Computed values

SiSbTe3 [Cm, No. 8]
functional: r2SCAN+rVV10
lattice constant a: 7.009 Å
lattice constant b: 4.043 Å
lattice constant c: 10.59 Å
density: 6.046 g/cm³
mean distance to the nearest neighbour: 2.874 Å

KAlSiO4 [I-4, No. 82], (001) in-plane biaxial strain of -1%
functional: HSE
lattice constant a: 5.285 Å
lattice constant c: 7.684 Å
density: 2.447 g/cm³
mean distance to the nearest neighbour: 1.800 Å
shortest distance from K to its first shell of neighbours: 2.774 Å
longest distance from K to its first shell of neighbours: 2.774 Å
experiment: unstrained KAlSiO4 (kaliophyllite): density = 2.61 g/cm³

mawsonite Cu6Fe2SnS8, (001) in-plane biaxial strain of -1.5%
functional: r²SCAN
remark: not the ground state
lattice constant a: 7.478 Å
lattice constant c: 5.389 Å
density: 4.783 g/cm³
mean distance to the nearest neighbour: 2.285 Å
shortest distance from Fe to its first shell of neighbours: 2.306 Å
longest distance from Fe to its first shell of neighbours: 2.308 Å
experiment: unstrained Cu6Fe2SnS8 (mawsonite, P-4m2): density = 4.66 g/cm³; unstrained Cu6Fe2SnS8 (mawsonite, tetragonal, P-4m2): a = 7.603 Å

SrS [Pm-3m]
functional: HSE
lattice constant a: 3.645 Å
density: 4.104 g/cm³
mean distance to the nearest neighbour: 3.157 Å
shortest distance from Sr to its first shell of neighbours: 3.157 Å
longest distance from Sr to its first shell of neighbours: 3.157 Å
experiment: SrS (cubic, Fm-3m): density = 3.7 g/cm³ (288 K)

Mg4IrCu3 [P4/mmm, No. 123]
functional: r²SCAN
lattice constant a: 4.418 Å
lattice constant c: 6.161 Å
density: 6.628 g/cm³
mean distance to the nearest neighbour: 2.687 Å

FeTi2Ga2 [P4/mbm, No. 127], (001) in-plane biaxial strain of -3%
functional: GGA-PBEsol
lattice constant a: 6.163 Å
lattice constant c: 3.720 Å
density: 6.841 g/cm³
mean distance to the nearest neighbour: 2.434 Å
shortest distance from Ga to its first shell of neighbours: 2.388 Å
longest distance from Ga to its first shell of neighbours: 2.664 Å

C5H5NO3 [P-1, No. 2]
functional: r2SCAN+D3(BJ)
lattice constant a: 4.750 Å
lattice constant b: 5.608 Å
lattice constant c: 10.16 Å
density: 1.638 g/cm³
mean distance to the nearest neighbour: 1.167 Å
experiment: a = 4.912, b = 5.691, c = 10.464 Å (single crystal, 293 K, single-crystal X-ray diffraction, on the paper's own axes)

C22H19NOSe [P1, No. 1], P = 3 GPa
functional: r2SCAN+D3(BJ)
lattice constant a: 6.601 Å
lattice constant b: 7.445 Å
lattice constant c: 8.742 Å
density: 1.724 g/cm³
mean distance to the nearest neighbour: 1.137 Å
shortest distance from O to its first shell of neighbours: 1.224 Å
experiment: C22H19NOSe (P1): a = 6.916, b = 7.839, c = 9.235 Å (single crystal, 100 K, single-crystal X-ray diffraction, on the paper's own axes)